Calculated properties

PBEsol gives Li2AlGaSe4 (Pc, no. 7) a V/N of 23 Å3/atom. PET-OMAD-S (machine-learned potential) predicts that WC-type MoN has a V/N of 10 Å3/atom. Experiment gives MoN (P63mc) a volume of 10.01 Å³/atom (diffraction).